We ran rVV10 on a P-on-Se substitution (P_Se) (site 1 of 3) in ordered WS0.5Se1.5 (Pmm2, no. 25) (1 in every 12 substituted) and found that its computed widest gap near the Fermi level is 0.506 eV and its computed gap between filled and empty levels is 0.000 eV.
We ran r²SCAN on cadmium pyroarsenate (Cd2As2O7) (P-1, no. 2) and found that its volume is 13.9 Å³/atom. Experiment gives Cd2As2O7 (C2/m) a volume of 13.55 Å³/atom (293 K, diffraction).
When a S-on-N substitution (S_N) in AlZr3N (Cmcm, no. 63) (1 in every 6 substituted) is calculated with r²SCAN, the lattice constant a is 3.422 Å, the lattice constant b is 11.56 Å, the lattice constant c is 9.064 Å, the mean distance from the doped site to its 6 nearest neighbours is 2.464 Å and the change in volume per atom is 2.516 %.
We ran rVV10 on a neutral Ti-on-Te antisite (Ti_Te) (site 4 of 5) in ordered Hf0.2Ti0.8Te2 (P-3m1, no. 164) (relative to the pure elements, supercell of 45 atoms) and found that its defect formation energy is 3.28 eV.
When a neutral Pd vacancy defect (v_Pd) (site 2 of 2) in Pd6PtCr (P4/mmm, no. 123) (32-atom host supercell) is calculated with HSE06, the density of states within about 0.4 eV of the Fermi level is 0.662 states/eV per atom, the spin polarisation near the Fermi level is 55.32 % and the largest spin moment on one atom is 3.698 μB.
We ran LDA on the AlZn8Pt6(0001) surface (R-3, no. 148) (10.3 Å thick film) and found that its work function is 4.19 eV.
We ran r²SCAN on a neutral Pt-on-Ge antisite (site 2 of 3) in Sr2Pt3InGe4 (P-4m2) (30-atom cell) and found that its density of states within about 0.4 eV of the Fermi level is 0.399 states/eV per atom.
When Hf3Nb3TiC7 (Cm) is calculated with r2SCAN+SOC, the density of states within about 0.4 eV of the Fermi level is 0.243 states/eV per atom.
When Cu2Rh5Mn (I4/mmm, no. 139) is calculated with HSEsol, the net moment is 0.39 μB/atom.
We ran r²SCAN on a Cu-on-Ru substitution (Cu_Ru) (next to 3 Pt and 9 Ru) in PtRu5 (P-62m, no. 189) (1 in every 30 substituted) and found that its density of states within about 0.4 eV of the Fermi level is 0.926 states/eV per atom.
We ran AM05 on As substituting for Bi in FeBi2O6 (P42/mnm) (1 in 8) (remark: doubtful: it includes the strain energy of another functional's geometry) and found that its substitution energy is -0.52 eV.
We ran PBEsol+D3 on ordered CdSe0.5S0.5 (P-4m2, no. 115) and found that its volume is 25.9 Å³/atom.
We ran LDA on Ca2SrO3 (P-3m1, no. 164) and found that its elastic constant C13 is 70.49 GPa, its elastic constant C33 is 218.1 GPa, its elastic constant C44 is 85.51 GPa, its Poisson's ratio (Hill average) is 0.229, its longitudinal speed of sound in a polycrystal is 7.267 km/s and its transverse speed of sound in a polycrystal is 4.309 km/s.
When Pb2SrF6 (Immm, no. 71) is calculated with PBEsol, the energy of formation is -2.88 eV/atom.
When Cu2HfSc3 (P4/mmm, no. 123) is calculated with r²SCAN, the density of states within about 0.2 eV of the Fermi level is 0.852 states/eV per atom.
When Cu4U2As5 (I4/mmm, no. 139) is calculated with PBEsol+SOC, the density of states within about 0.4 eV of the Fermi level is 0.969 states/eV per atom, the largest spin moment on one atom is 1.330 μB and the largest orbital moment on one atom, in size is 1.665 μB.
We ran r²SCAN on a Hg-on-Ga substitution (Hg_Ga) in Ga2Se2Te (I4_1md, no. 109) (1 in every 16 substituted) and found that its substitution energy is 1.80 eV.
When Zn4Rh4MgLi3 (Cm, no. 8) is calculated with PET-MAD-S 1.6 (machine-learned potential), the energy of formation is -0.34 eV/atom.
When WRu3 (I4/mmm) is calculated with optB86b-vdW, the computed band gap is 0.00 eV.
We ran PBEsol on a Re-on-Mn substitution (Re_Mn) in L21 InCu2Mn (1 in every 8 substituted) (remark: doubtful) and found that its net spin moment of the cell is 27.22 μB.
We ran r2SCAN+SOC on Ba3Ga2 (C2/c) and found that its density of states within about 0.2 eV of the Fermi level is 0.549 states/eV per atom.
When MoCr3Nb2 (R-3m, no. 166) is calculated with HSE06, the volume is 14.4 Å³/atom.
We ran HSE12s on a Mg-on-Ca substitution (Mg_Ca) in PtRh3Ca2 (R-3m, no. 166) (1 in every 8 substituted) and found that its density of states within about 0.4 eV of the Fermi level is 0.490 states/eV per atom.
We ran r²SCAN on a neutral N interstitial in Ti3HfCN3 (Pm-3m) (32-atom cell) and found that its density of states within about 0.4 eV of the Fermi level is 0.350 states/eV per atom.